Computed values

monoclinic C₆H₈N₂O₂Te (space group No. 14) was studied in LDA (remark: doubtful: it includes the strain energy of another functional's geometry), where its formation enthalpy equals -0.21 eV atom⁻¹.
cubic NaLi₃Nb₄O₁₂ (sodium lithium niobium oxide) (space group No. 229) was studied in PBEsol (remark: without LO-TO splitting), where its highest-frequency Γ mode without LO–TO splitting equals 919 cm⁻¹.
Within PBEsol, WAgCoCu (space group F-43m) is found to have a calculated density of 12.75 g/cc, a ⟨dNN⟩ of 2.597 Å, a lattice constant a of 5.998 Å and an average of the 8 shortest interatomic distances from the Ag site of 2.597 Å.
monoclinic ScAlN₂ (scandium aluminum nitride) (space group No. 12) was studied in PBEsol, where its harmonic mean of the directional hole effective masses equals 0.418 m0.
When LiBr (Fm-3m) at ambient pressure is measured, the band gap is 7.6 eV. hexagonal LiBr (lithium bromide) (space group No. 186) (at 3 GPa) was studied in HSE06, where its calculated Eg (direct) equals 6.330 eV.
Within PBEsol, NaLiCuF6 (space group P-31c) is found to have an average volume per atom of 12.1 Å³ per atom.
Within vdW-DF, tetragonal AuAg₂S₂ (gold silver sulfide) (space group No. 139) is found to have a calculated band gap Eg of 0.00 eV.
Within r2SCAN+D3(BJ), AsFBr2 (space group Cm) (remark: without LO-TO splitting) is found to have a highest-frequency Γ mode without LO–TO splitting of 576 cm⁻¹.
Within PBEsol, TaP (space group I41md) (+2% uniaxial strain along [001], other dimensions held) is found to have a strain energy of 5.589 meV atom⁻¹ and an axial stress under uniaxial loading (tensile positive) of 5.565 GPa.
tetragonal Cs₂AuH₅ (cesium gold hydride) (space group No. 107) (-2% biaxial strain in the (001) plane) was studied in r2SCAN, where its conduction-band effective mass equals 0.72 m0.
YPt4Ag (space group F-43m) was studied in PBEsol, where its density of states within about 0.2 eV of the Fermi energy equals 0.680 states/eV per atom, its Hill shear modulus equals 81.04 GPa, its Young's modulus (Voigt–Reuss–Hill average) equals 213.4 GPa, its stiffness matrix element C11 equals 278.2 GPa, its stiffness matrix element C12 equals 151.4 GPa and its stiffness matrix element C44 equals 95.52 GPa.
Within r2SCAN+rVV10, monoclinic CoI₃ (cobalt iodide) (space group No. 12) (-0.8% uniaxial strain along [010]) is found to have a strain energy of 0.445 meV atom⁻¹ and an axial stress under uniaxial loading (tensile positive) of -0.515 GPa.
orthorhombic Ta₃B₄ (tantalum boride) (space group No. 71) (+3% shear strain between [100] and [001]) was studied in PET-OMat-S (machine-learned potential), where its strain energy equals 5.976 meV atom⁻¹ and its σ_shear equals 6.174 GPa.
Within r2SCAN, cubic AgSbAs (space group No. 198) (at 1 GPa) is found to have a lattice constant a of 6.498 Å, a calculated density of 7.373 g/cc, a ⟨dNN⟩ of 2.637 Å and an average of the 6 shortest interatomic distances from the Ag site of 2.713 Å.
Within r2SCAN, BaSbO3 (space group C2/m) (+0.75% uniaxial strain along [001]) (remark: doubtful) is found to have a harmonic mean of the directional hole effective masses of 0.610 m0.
Within SOGGA, tetragonal intermetallic RhPt₅Ni₄ (space group No. 123) (remark: doubtful: it includes the strain energy of another functional's geometry) is found to have a formation enthalpy of -0.06 eV atom⁻¹.
rhombohedral GaIn₃AlN₅ (gallium indium aluminum nitride) (space group No. 160) (-2.25% uniaxial strain along [11-20]) was studied in r2SCAN+D4, where its average volume per atom equals 13.4 Å³ per atom.
ScSb3Se6 (space group R3m) (R3m order with 17% unlike pairs) was studied in r2SCAN+rVV10, where its average volume per atom equals 26.5 Å³ per atom.
Within HSE06, rhombohedral SnGeSe₂ (space group No. 166) (+3% uniaxial strain along [11-20]) is found to have a calculated band gap Eg of 0.00 eV.
trigonal Hf₂SnV₂Te₁₀ (hafnium tin vanadium telluride) (space group No. 164) was studied in PBEsol+SOC, where its magnetic moment per atom equals 0.18 Bohr magnetons per atom.
Within PBEsol, tetragonal intermetallic TaHf₆ (space group No. 139) is found to have a formation enthalpy of 0.12 eV atom⁻¹.
Within PBEsol, orthorhombic WRb₂ClI₂Br₃ (space group No. 42) (+0.5% uniaxial strain along [100]) is found to have an average volume per atom of 33.1 Å³ per atom.
Within PBEsol, tetragonal K₂NaLaF₆ (potassium sodium lanthanum fluoride) (space group No. 87) is found to have an average volume per atom of 17.7 Å³ per atom.
Within vdW-DF2, tetragonal intermetallic MnRu₂PtNi₄ (space group No. 123) (on the lattice of MnCo2PtNi4) is found to have a magnetic moment per atom of 0.23 Bohr magnetons per atom.